crystal; symmetry; case; observed; functional; result
La; -; (0001) slab, thickness of about 12 Å, with substitution of the outermost La by Sm; -; DFT (PBEsol); net magnetization 3.53 μB per atom
TiGe2O6; C2; -; -; r2SCAN+rVV10; calculated E_g 4.55 eV
wurtzite BP; -; -; BP (F-43m): band gap 2.0 eV (300 K); HSE06@PBE; "calculated width of the largest electronic gap close to E_F 1.756 eV; calculated E_LUMO − E_HOMO 1.756 eV"
PdNiGe; P4/nmm; (001)-oriented surface, 12.4-Å-thick slab; -; DFT (PBE); work function φ 4.12 eV